r2SCAN+D4 run on AuAlO2 (space group P4/mmm) finished: mean magnitude of the group velocity on the Fermi surface = 2.232 10⁵ m/s
HSE06 run on ZrNBr, isolated sheet, +2% biaxial strain in its plane finished: calculated smallest direct gap = 3.010 eV
PBE+D3(BJ) run on ordered W0.5Mo0.5Te2 (space group Pmn2_1), +1% biaxial strain in the (001) plane (remark: doubtful: the cells may differ in a second way, such as a distortion that only some of them made, so their differences needn't come from the stated change) finished: lattice parameter c = 13.26 Å, theoretical density = 8.842 g cm⁻³, perpendicular strain ε_⊥ along the (001) normal = -0.962 %
GGA-PBE run on 2H delafossite CuAlO2, -2.4% biaxial strain in the (0001) plane finished: lattice parameter a = 2.813 Å, lattice parameter c = 11.48 Å, theoretical density = 5.173 g cm⁻³, avg. NN distance r_NN = 1.887 Å, distance from aluminum to the closest atom in its first coordination shell = 1.900 Å, longest Al bond length in the first coordination shell = 1.900 Å; vs experimental value: unstrained CuAlO2 (P63/mmc): a = 2.858, c = 11.293 Å (diffraction); unstrained CuAlO2 (rhombohedral, R-3m): density 5.104 g/cm³ (X-ray)
GGA-PBEsol run on MgHgHF3 (space group Cmcm) finished: mean atomic volume = 13.3 Å^3/atom
HSE06@PBE run on α-NaS, -2% uniaxial strain along [1-100] finished: calculated smallest direct gap = 2.690 eV
PBE+D3(BJ) run on ordered W0.5Mo0.5PI (space group P-6m2), at 2 GPa finished: mean atomic volume = 19.0 Å^3/atom
HSE06@PBE run on RbCaBr2I (space group Pmma) finished: calculated bandgap = 4.41 eV